First-principles data

crystal & symmetry & system & theory & remark & calculated band gap [eV] & experiment \\
\hline
TaGe₂Sb & R3m, rhombohedral & +3% (0001) biaxial strain & revPBE & - & 0.0 & - \\
Mg₅CdO₆ & C2/m, monoclinic & - & LDA & - & 2.9 & - \\
Hf₂ZrS₅Te & P3m1, trigonal & +2.4% (0001) biaxial strain & vdW-DF & - & 0.0 & - \\
PbHgTe₂ & R3m, rhombohedral & +1.2% (0001) biaxial strain & HSE06@PBE & - & 0.9 & - \\
Ca₃PCl₃ perovskite & - & - & GGA-PBEsol & - & 1.7 & - \\
CdAl₂SnO₆ & P3̄m1, trigonal & - & revTPSS & - & 0.0 & - \\
LuNi₂Si₂ & I4/mmm, tetragonal & - & GGA-PBE & - & 0.0 & - \\
ordered HfS₁.₅Se₀.₅ & P3m1, trigonal & +3% (0001) biaxial strain, out-of-plane dimension fixed & HSE06 & - & 1.7 & - \\
InGaAl₂S₅O & P1, triclinic & -3% (001) biaxial strain & HSE06 & - & 2.6 & - \\
PbZnSe₂ & P3m1, trigonal & pressurized to 2 GPa & GGA-PBEsol & - & 0.2 & - \\
ordered In₀.₅Al₀.₅P₀.₅Sb₀.₅ & Pmm2, orthorhombic & -1.5% (010) biaxial strain & GGA-PBE & doubtful: the gap is so narrow that the bands may be crossed or inverted & 0.1 & - \\
CoPtAl₂ & Pmc2₁, orthorhombic & - & GGA-PBEsol & - & 0.0 & - \\
antiperovskite Ca3SnO & Pm-3m & - & HSE06 & - & 0.5 & - \\
LaAuAl₃ & I4mm, tetragonal & pressurized to 6 GPa & GGA-PBEsol & - & 0.0 & LaAuAl3 (I4mm) at ambient pressure: band gap 0 eV (a metal, no gap) \\
GaAl₂SbAs₂ & I4̄m2, tetragonal & pressurized to 2 GPa & GGA-PBE & - & 0.9 & - \\
cubic perovskite LaScO3 & Pm-3m & - & GW (G0W0 from PBE) & - & 3.8 & LaScO3 (Pnma): band gap 6.0 eV (onset of optical conductivity) \\
B1 AgCl & - & initial structure: rock salt & GW (G0W0 from LDA) & - & 2.4 & band gap 3.2 eV (rock-salt, 300 K, indirect) \\
ordered Ga₀.₅Al₀.₅N & P3m1, trigonal & -1% (0001) biaxial strain & PBEsol+D3(BJ) & - & 2.9 & - \\
BiInO₃ & R32, rhombohedral & applied [11̄00]–[112̄0] shear of +1.5% & LDA & - & 1.7 & - \\
InGaAlP₃ & P3m1, trigonal & - & HSE06@PBE & - & 2.0 & - \\
Nb₄VC₅ & R3̄m, rhombohedral & +2% (112̄0) biaxial strain, out-of-plane dimension fixed & r²SCAN & - & 0.0 & - \\
ordered Hf₁.₅Zr₁.₅N₂O₃ & Cm, monoclinic & applied [001]–[100] shear of +2.25% & GGA-PBE & - & 2.7 & - \\
ordered In₀.₂₅Ga₀.₂₅Al₀.₅P & P4̄2m, tetragonal & -2.4% uniaxial deformation along [001] & HSE06@PBE & - & 2.3 & - \\
HfCl₄ & P2/c, monoclinic & +0.75% (001) biaxial strain & PBE0@PBE & - & 6.2 & - \\